DFT results

Calculations on L10 FePd with r²SCAN yield a magnetization M of 1.7 μ_B/atom. Measurements on Fe0.5Pd0.5 (alloy, Fm-3m) find a saturation moment per atom of 1.604 μB.
With r²SCAN+rVV10, we obtain for triclinic CoSiTe<sub>4</sub> (P1) a density of 6.24 g/cm3, an E<sub>hull</sub> (compound itself excluded from the hull) of 50 meV per atom, a crystal binding energy relative to isolated atoms of 3.42 eV per atom and a DOS(E<sub>F</sub>) of 0.10 per eV per atom.
With HSE06, we obtain for K3PtI (P-6m2) a computed lowest direct bandgap of 2.63 eV.
Calculations on rhombohedral NiGaTe (R-3m) with r²SCAN+rVV10 yield a magnetization M of 0.0 μ_B/atom.
With r²SCAN, we obtain for Fe4AlGeO8 (R3) a largest atom-resolved magnetic moment of 3.62 Bohr magnetons, a spontaneous magnetization of 1.38 T and an energy of the lowest non-ferromagnetic order relative to the ferromagnetic state of 5 meV per magnetic atom.
Calculations on rhombohedral Ti<sub>4</sub>Fe<sub>3</sub>Ir<sub>2</sub>Sb<sub>3</sub> (R3m) with r²SCAN yield a ΔE<sub>f</sub> of -0.5 eV per atom.
Calculations on tetragonal Cs<sub>8</sub>TeSe<sub>3</sub> (I4/mmm) with r²SCAN yield a magnetization M of 0.0 μ_B/atom.
With r²SCAN, we obtain for rhombohedral Ca<sub>3</sub>AgCoFe<sub>3</sub>O<sub>12</sub> (R3) a magnetization M of 0.7 μ_B/atom.